Computed values

With OFR2, we obtain for TaSi4C5 [P3m1] a volume of 11 Å³ per atom.

With r2SCAN, we obtain for YbCs₂Cl₄ [I4/mmm] (at 1.5 GPa) a volume of 34 Å³ per atom.

With AM05, we obtain for chalcopyrite copper indium sulfide [I4̄2d] (-3% biaxial strain parallel to (100)) a volume of 21 Å³ per atom. Experiment gives unstrained CuInS2 (I-42d) a volume of 21.22 Å³/atom (diffraction).

Calculations on Mn₂CoFe₃ [P4/mmm] with LDA (remark: doubtful) yield a volume of 10 Å³ per atom.

With PET-MAD-S 1.6+D3(BJ) (machine-learned potential), we obtain for KSbS₂ [C2/c] (-1.5% uniaxial deformation along [010]) a volume of 28 Å³ per atom.

With LDA, we obtain for HfS2 [Fd-3m] a volume of 21 Å³ per atom.

With HSE06, we obtain for Ga₂NSb [Cm] a volume of 20 Å³ per atom.

With HSE06, we obtain for RuNbSi [P6̄m2] (+3% biaxial strain parallel to (101̄0)) a volume of 15 Å³ per atom.